formula & space group & system & method & remark & result & measured \\
\hline
S1 Sc1 & P6$_3$/mmc & - & PBEsol & - & volume 17.4 Å3/atom & S1 Sc1 (Fm-3m): volume 17.23 Å³/atom (diffraction) \\
Al1 Ga1 N3 Sc1 & I4mm & +3% shear strain between [110] and [001] & SCAN & - & hole eff. mass (directional harmonic avg.) 0.371 m_0; elastic strain energy 5.739 meV/atom; shear stress τ 6.142 GPa & - \\
Al1 Ta1 & Pm$\bar{3}$m & - & PBEsol & doubtful & mean Fermi velocity ⟨v$_F$⟩ 4.651 10⁵ m/s & - \\
TaHfC2 & P4/mmm & - & PBEsol & - & bulk resistivity at room temperature 14.9 uOhm cm & - \\
cubic SrF$_2$ & - & at 6 GPa & HSE06@PBE & - & calculated energy gap 9.54 eV & - \\
AuAg2Cd & P-3m1 & on the lattice of AuAg2In & PBEsol & - & ρ$_{ab}$ (phonon-limited, 300 K) 5.903 uOhm cm; phonon-induced electrical resistivity in the c direction at 300 K 5.259 uOhm cm; total EPC strength λ 0.284; electronic MFP λ$_e$ (T = 300 K) 19.68 nm & - \\
Ti2TaC2N & P-3m1 & on the lattice of Hf2TaC2N & r2SCAN & - & calculated energy gap 0.00 eV & - \\
C2 V1 W1 & P$\bar{6}$m2 & - & SevenNet-0 (machine-learned potential) & - & minimum optical phonon frequency ω$_{min}$ at the Γ point (imaginary modes negative) 117.9 cm-1 & - \\
F6 K2 Sn1 & Fm$\bar{3}$m & - & PBEsol & - & minimum optical phonon frequency ω$_{min}$ at the Γ point (imaginary modes negative) -71.80 cm-1 & - \\
hcp Sc & P6$_3$/mmc & at 2 GPa & PBE & - & volume 23.9 Å3/atom & Sc (P63/mmc) at ambient pressure: volume 24.97 Å³/atom (diffraction) \\
zinc-blende ZnS & - & +1% uniaxial strain along [111] & PBEsol & - & minimum optical phonon frequency ω$_{min}$ at the Γ point (imaginary modes negative) 275.9 cm-1; directionally averaged lattice thermal conductivity κ$_L$ at 300 K 39.70 W/m-K; phonon thermal conductivity perpendicular to the c-axis at 300 K 39.67 W/m-K; c-axis lattice thermal conductivity at 300 K 39.76 W/m-K; κ$_l$,avg (300 K, no isotope scattering) 45.37 W/m-K & unstrained ZnS (F-43m): thermal conductivity 27 W/(m K) (m-ZnS grade); unstrained ZnS (zincblende, F-43m): thermal conductivity 26.5 W/(m K) (273 K) \\
In3As2Sb & I-4m2 & - & PBEsol & - & E$_f$ -0.14 eV/atom & - \\